FePt6Cd in No. 123 by rMS-RPBEl -> total magnetic moment per atom 0.53 Bohr magnetons per atom
ScO2 in No. 12, +2.4% equibiaxial strain in (001), other strain components zero by HSE -> theoretical band gap 5.13 eV
Sc2MnCuAl4 in No. 38 by GGA-PBEsol -> total magnetic moment per atom 0.23 Bohr magnetons per atom
SnSb3 in R-3m by GGA-PBEsol -> enthalpy of formation -0.02 eV atom⁻¹
Cu6Hf2TaAs6 in No. 162 by r²SCAN -> theoretical density 9.094 g/cc, nearest-neighbor distance averaged over all atoms 2.455 angstrom, a 6.725 angstrom, cell parameter along the c axis 6.381 angstrom, mean Ta-site bond distance (CN = 6) 2.690 angstrom
KHBr2 in No. 140, +1.5% [001]/[100] shear strain by GGA-PBEsol (remark: doubtful) -> orientationally averaged effective hole mass (harmonic average) 0.973 m_0
Hf5ZrSn2Ge in No. 38, -1.2% [010] uniaxial strain by r²SCAN -> N(E) within ~0.2 eV of EF 0.342 states/eV per atom, strain energy 1.702 meV/atom, σ_uniaxial (tensile > 0) -2.101 GPa
LaSn2BiO6 in R-3 by LAK -> orientationally averaged effective hole mass (harmonic average) 1.923 m_0
MgGeO3 in No. 146, ordering with R3 symmetry, 88% of pairs unlike by rigid-ion Morse (force field) -> transverse sound velocity vt of the polycrystalline aggregate 4.634 km/s, Debye temperature ΘD from the average sound velocity 722.0 K [observed: MgGeO3 (ilmenite structure, R-3): transverse speed of sound = 4.21 km/s (polycrystal)]
VW3S4Te4 in No. 156 by DFT-LDA (remark: doubtful: it includes the strain energy of another functional's geometry) -> enthalpy of formation -0.40 eV atom⁻¹
Pb2ZrO6 in No. 164 by GGA-PBEsol -> stiffness matrix element C33 142.5 GPa, stiffness matrix element C44 107.7 GPa, Voigt-Reuss-Hill Poisson ratio ν_VRH 0.327, polycrystalline P-wave velocity 5.074 km/s, transverse sound velocity vt of the polycrystalline aggregate 2.571 km/s, Debye temperature ΘD from the average sound velocity 374.1 K
InGaAlTe4 in No. 81, ordering with P-4 symmetry, 67% of pairs unlike by MACE-MPA-0 (machine-learned potential) (remark: doubtful) -> Debye temperature ΘD from the average sound velocity 141.1 K
SeOH2 in No. 29 by rev-vdW-DF2 -> me* 0.42 m_0
Ru3Ga2B2 in No. 65, +2.4% [001] uniaxial strain by r²SCAN -> N(E) within ~0.2 eV of EF 0.500 states/eV per atom, strain energy 5.801 meV/atom, σ_uniaxial (tensile > 0) 5.169 GPa
double perovskite Ca3WO6, at 1.5 GPa by HSE -> V/N 12.8 A^3/atom [observed: Ca3WO6 (P21/c) at ambient pressure: volume = 12.91 Å³/atom (diffraction)]
Cr6AgSe8 in R-3 by GGA-PBEsol -> V/N 17.3 A^3/atom
TaFe3 in Fm-3m by EAM (force field) -> bulk modulus K 219 GPa
ZrTiGe2Se2 in P4mm by PET-MAD-S 1.6 (machine-learned potential) -> lowest optical phonon frequency at Γ (imaginary shown as negative) 104.8 1/cm
KCd2Ge2As3 in No. 166 by GGA-PBEsol -> V/N 25.6 A^3/atom
ordered Hf2.5Zr0.5Se4 in No. 1, +1% [001] uniaxial strain by GGA-PBEsol -> V/N 21.3 A^3/atom
RbNa2AgO2 in No. 139 by MACE-MPA-0 (machine-learned potential) -> stiffness matrix element C44 2.43 GPa, Voigt-Reuss-Hill Poisson ratio ν_VRH 0.376
Mg2Al2S2Se3 in No. 164 by PBEsol+D3 -> me* 0.20 m_0
CoNi3Cu2 in No. 156, +1.2% [11-20] uniaxial strain by GGA-PBEsol -> total magnetic moment per atom 0.53 Bohr magnetons per atom
NaBaVF6 in No. 149 by TASK -> theoretical band gap 0.86 eV
Ba2SrCdTe4 in No. 10 by r²SCAN -> V/N 38.4 A^3/atom
ScIrRuB2 in I-4m2 by r²SCAN -> V/N 12.2 A^3/atom
Sc3CoGa3Ge2 in No. 189 by OFR2 -> N(E) within ~0.2 eV of EF 0.299 states/eV per atom
VBr3 in No. 12, spin-restricted by r²SCAN -> N(E) within ~0.4 eV of EF 0.767 states/eV per atom
alpha-Ta2C in P-3m1, +2.25% shear strain between [1-100] and [0001] by r²SCAN (remark: doubtful: the k-mesh, or the interpolation on it, may be too coarse) -> N(E) within ~0.2 eV of EF 0.230 states/eV per atom
MgBeZn2S4 in I-42m by HSE -> theoretical band gap 4.20 eV
V3WFe2 in No. 123 by MACE-MPA-0 (machine-learned potential) -> enthalpy of formation -0.07 eV atom⁻¹
VCrGaC in No. 164 by MACE-MPA-0 (machine-learned potential) (remark: without LO-TO splitting) -> highest optical phonon frequency at Γ 570 1/cm